First-principles data

Q: What does GGA-PBE give for hexagonal MoSi$_{2}$?
A: The volume is 13.5 Å³/atom.
When MoSi2 (I4/mmm) is measured, the volume is 13.42 Å³/atom (diffraction).

Q: What does PET-OMat-S (machine-learned potential) give for CaPbPt3O8 [R3m] (+1.5% uniaxial strain along [11-20])?
A: The volume is 14.4 Å³/atom.

Task: estimate the MACE-MPA-0 (machine-learned potential) result for Nb$_{2}$AsP [Imm2] (-1% [100] uniaxial strain).
Answer: volume 16.4 Å³/atom

Task: estimate the GGA-PBE result for Ti$_{3}$MoN$_{2}$ [Imm2].
Answer: volume 12.6 Å³/atom

Q: What does PBE+D3(BJ) give for TaWS$_{2}$Se$_{2}$ [P3m1] (biaxial ε$_{∥}$ = +1.5%, (0001) plane)?
A: The volume is 19.8 Å³/atom.

Q: What does PET-MAD-S 1.6 (machine-learned potential) give for Hf$_{3}$ZrN$_{2}$ [Amm2]?
A: The volume is 15.5 Å³/atom.

Q: What does optB88-vdW give for AuCuSn$_{2}$ [Imm2] (-1% [010] uniaxial strain)?
A: The volume is 22.0 Å³/atom.

Task: estimate the GGA-PBEsol result for TaNbW$_{2}$Si$_{8}$ [Cmm2] (Cmm2 ordering, 50% unlike pairs).
Answer: volume 13.9 Å³/atom

Q: What does PET-OMat-S (machine-learned potential) give for SrPbSnTiO$_{6}$ [I$\bar{4}$] (biaxial ε$_{∥}$ = +0.75%, (100) plane)?
A: The volume is 13.2 Å³/atom.

Task: estimate the GGA-PBEsol result for BSi2N [Pmm2].
Answer: volume 10.9 Å³/atom

Task: estimate the PET-OMat-S (machine-learned potential) result for A15 Ta3Si [Pm-3n] (-1.5% uniaxial strain along [110]).
Answer: volume 16.8 Å³/atom

Task: estimate the SevenNet-l3i5 (machine-learned potential) result for Cd$_{4}$STe$_{3}$ [Pmm2].
Answer: volume 33.6 Å³/atom

Task: estimate the Stillinger-Weber (force field) result for HgZnS2 [P63mc] (+2.25% uniaxial strain along [1-100]).
Answer: volume 22.5 Å³/atom

Q: What does MACE-MPA-0 (machine-learned potential) give for RuNi$_{3}$Ge$_{2}$Si$_{2}$ [Pm]?
A: The volume is 13.3 Å³/atom.

Task: estimate the GGA-PBE result for Cs$_{2}$BaPbI$_{6}$ [P4/mmm].
Answer: volume 57.3 Å³/atom

Q: What does GGA-PBE give for L12 PdFe3 [Pm-3m]?
A: The volume is 13.1 Å³/atom.
Experiment gives PdFe3 (Pm-3m) a volume of 13.91 Å³/atom (diffraction).

Q: What does GGA-PBEsol give for CdZnO$_{2}$ [P3m1] (biaxial ε$_{∥}$ = +2%, (0001) plane)?
A: The volume is 14.2 Å³/atom.

Q: What does rev-vdW-DF2 give for PbMgS$_{2}$ [R3m]?
A: The volume is 28.1 Å³/atom.

Q: What does PBE+D3(BJ) give for In4TeSe2S [P3m1] (P3m1 order with 0% unlike pairs)?
A: The volume is 30.1 Å³/atom.

Q: What does LDA give for HfZrCl$_{4}$F$_{4}$ [P2]?
A: The volume is 18.7 Å³/atom.

Q: What does GGA-PBEsol give for Sc$_{3}$RuIr$_{2}$P$_{3}$ [Amm2] (biaxial ε$_{∥}$ = +1%, (010) plane)?
A: The volume is 14.9 Å³/atom.

Task: estimate the PET-OMat-S (machine-learned potential) result for hcp Y.
Answer: volume 32.9 Å³/atom
Experimentally, Y (P63/mmc) has a volume of 33.79 Å³/atom (diffraction).

Task: estimate the GGA-PBEsol result for Cd$_{2}$AsCl [P3m1].
Answer: volume 28.5 Å³/atom

Task: estimate the SevenNet-0 (machine-learned potential) result for α-Sn [Fd$\bar{3}$m].
Answer: volume 36.6 Å³/atom
Experimentally, it has a volume of 34.19 Å³/atom (diffraction).

Q: What does LDA give for delta-WN (biaxial ε$_{∥}$ = -1.5%, (0001) plane)?
A: The volume is 9.8 Å³/atom.
Measurements on unstrained WN (P-6m2) find a volume of 10.23 Å³/atom (diffraction).

Q: What does SevenNet-0 (machine-learned potential) give for Mg3CdZn2O6 [Cm] (-2% biaxial strain in the (001) plane)?
A: The volume is 12.8 Å³/atom.

Q: What does r²SCAN give for Al$_{4}$Sb$_{3}$N [P$\bar{4}$3m]?
A: The volume is 23.1 Å³/atom.

Task: estimate the EAM (force field) result for MoSi2-type Au$_{2}$Al [I4/mmm].
Answer: volume 17.4 Å³/atom

Q: What does PBE+D3(BJ) give for NbSnSe$_{4}$ [P2/m]?
A: The volume is 23.9 Å³/atom.

Q: What does PET-OMat-S (machine-learned potential) give for IrRhCu$_{6}$ [P$\bar{6}$m2]?
A: The volume is 12.6 Å³/atom.

Q: What does GGA-PBE give for AlB$_{2}$P$_{2}$Sb [P3m1] (P = 5 GPa)?
A: The volume is 16.3 Å³/atom.

Q: What does MACE-MPA-0 (machine-learned potential) give for InGa$_{2}$AlO$_{6}$ [R3] (biaxial ε$_{∥}$ = +1%, (0001) plane)?
A: The volume is 10.5 Å³/atom.